DFT results

PdSiS2Se [C2/m] was studied in r2SCAN+rVV10, where its formation energy from the elements equals -0.6 eV atom⁻¹.
ZrPtIn [P-62m] was studied in DFT-r2SCAN, where its electronic density of states near the Fermi level (within about 0.2 eV) equals 0.276 states/eV per atom.
Within DFT-r2SCAN, Fe₆C₃N₂ [R3̄m, no. 166] (remark: doubtful: a missing or small moment may come from starting with too little spin, or none) is found to have a cell volume per atom of 9 Å3/atom.
Al₅GaSbAs₅ [Pmm2, no. 25] (shear strain of +4.5% between the [100] and [010] directions) was studied in r2SCAN+rVV10, where its calculated energy band gap equals 1.2 eV.
paraguanajuatite (Bi₂Se₃) (under uniaxial strain of -1.5% in the [11̄00] direction) was studied in PET-OMat-S+D3(BJ) (machine-learned potential), where its cell volume per atom equals 28 Å3/atom. As measured, unstrained Bi2Se3 (R-3m) has a volume of 28.38 Å³/atom (diffraction).
Within r2SCAN+rVV10, intermetallic La₅ZnPb₃ [P6₃/mcm, no. 193] ((0001) plane strained biaxially by -1.6%) is found to have a cell volume per atom of 31 Å3/atom.
Pt₃Co₃ReMn₂V₃ [P1̄, no. 2] ((100) plane strained biaxially by +0.75%) was studied in PET-OMat-S (machine-learned potential), where its elastic strain energy equals 1.486 meV/atom and its mean in-plane normal stress in the tension-positive convention equals 2.467 GPa.
Within HSE06+D3(BJ), C₂₆H₂₆S₂ [P1̄, no. 2] (at 1 gigapascals) is found to have a calculated energy band gap of 3.1 eV.
Within PET-MAD-S 1.6 (machine-learned potential), GaAl₇P₂As₆ [Pmm2, no. 25] is found to have a lowest optical phonon frequency at Γ (imaginary shown as negative) of 70.11 cm-1.
the mercury zinc antimonide Hg₂ZnSb₂ [P3m1, no. 156] ((0001) plane strained biaxially by +1%) was studied in WC, where its electronic density of states near the Fermi level (within about 0.2 eV) equals 0.419 states/eV per atom.
GeBi2S2Te2 [Pmm2] (at 0.5 GPa) was studied in DFT-r2SCAN (remark: doubtful: the gap is so narrow that the bands may be crossed or inverted), where its calculated energy band gap equals 0.1 eV.
Ti2NbMn3 [P4/mmm] was studied in SCAN, where its 589 nm reflectivity equals 56.24 %, its real part of the complex refractive index at 589 nm equals 5.156, its imaginary part of the refractive index at 589 nm equals 3.039, its real part of the complex refractive index at 193 nm equals 0.737 and its imaginary part of the refractive index at 193 nm equals 2.709.
Within HSE06+D3(BJ), γ-SeO₂ is found to have a calculated energy band gap of 5.1 eV.
beta-Lu₂Si₂O₇ (at 1.5 gigapascals) was studied in PET-OMAD-S (machine-learned potential), where its cell volume per atom equals 13 Å3/atom. Measurements on Lu2Si2O7 (C2/m) at ambient pressure find a volume of 12.51 Å³/atom (293 K, diffraction).
Sr₄Li₄As₃P [Pm, no. 6] was studied in mBJ, where its calculated energy band gap equals 1.7 eV.
Within optB88-vdW, the silver germanide Ag₅Ge [R32, no. 155] is found to have a formation energy from the elements of 0.1 eV atom⁻¹.
Within DFT-PBEsol, Cs3MoO3F3 [R3] is found to have a formation energy from the elements of -2.5 eV atom⁻¹.
Within DFT-HSE06, Ho₂CN₂O₂ [P3̄m1, no. 164] (at 20 gigapascals) is found to have a magnetic moment of 1.1 μB per atom.
Within DFT-PBEsol, Mn2AlInN [P4/mmm] (on the lattice of Mn2FeInN) is found to have an electronic density of states near the Fermi level (within about 0.2 eV) of 0.849 states/eV per atom, a spin polarization near the Fermi level of -23.29 %, a maximum site-projected spin moment of 1.220 μB, a MCA energy (positive for easy-axis anisotropy) of 0.028 meV/atom, a volumetric magnetocrystalline anisotropy Kmc (positive for easy axis, negative for easy plane) of 0.396 MJ/m³ and a local orbital moment on the most magnetic species of 0.013 μB.
the cerium copper ruthenium silicide Ce₂CuRuSi₂ [P4̄m2, no. 115] ((001) plane strained biaxially by -0.75%) was studied in DFT-PBEsol, where its magnetic moment equals 0.2 μB per atom.
Nb2WReS8 [Amm2] was studied in rVV10, where its electronic density of states near the Fermi level (within about 0.4 eV) equals 0.389 states/eV per atom and its total energy with respect to the Pmm2 configuration with 0% unlike-atom pairs equals -57.75 meV/atom.
Within DFT-PBEsol, intermetallic MgZrIn [P4/nmm, no. 129] is found to have a cell volume per atom of 22 Å3/atom.
Within SevenNet-l3i5 (machine-learned potential), intermetallic Pt₃Cu₅ [P4mm, no. 99] is found to have an elastic constant C44 of 95.89 GPa, an isotropic Poisson ratio (VRH) of 0.362, a polycrystalline longitudinal elastic wave velocity vl of 4.363 km/s, a speed of sound (shear waves, polycrystal) of 2.031 km/s and a Debye temperature from elastic constants of 287.0 K.
Within DFT-PBEsol, intermetallic BaNi₂Ga [P6₃/mmc, no. 194] is found to have a lowest optical phonon frequency at Γ (imaginary shown as negative) of 24.20 cm-1.